Calculated properties

Crystal  Symmetry  Case  Functional  Volume per atom [Å^3/atom]  lab value
CoNi4Al5  #123  -1% axial strain in the [100] direction  DFT (PBEsol)  11.6  -
BaMg2Pb  #123  -  DFT (PBEsol)  31.1  -
In4Ga2PAs5  #156  -  DFT-LDA  25.4  -
wurtzite BP  P63mc  -  revPBE+D3(BJ)  11.3  BP (F-43m): volume = 11.77 Å³/atom (diffraction)
Ca2BrI3  P3m1  -  SevenNet-l3i5+D3(BJ) (machine-learned potential)  37.4  -
NaSr2LaTi4O12  #111  -  DFT (PBE)  12.0  -
TaNbN2  Pmma  -  DFT (PBE)  10.7  -
RbLi2CaSe4  #107  -  PET-OMat-S (machine-learned potential)  24.0  -
zinc-blende GaSb  F-43m  -  DFT-LDA  28.1  -
elpasolite Cs2AgSbCl6  -  -  LAK  31.4  volume = 30.32 Å³/atom (213 K, diffraction)
MoRe3S4Te4  #160  ε_biax = +3% in the (0001) plane  DFT (PBE)  23.0  -
Mn2OTe  #156  -  DFT (PBE)  19.4  -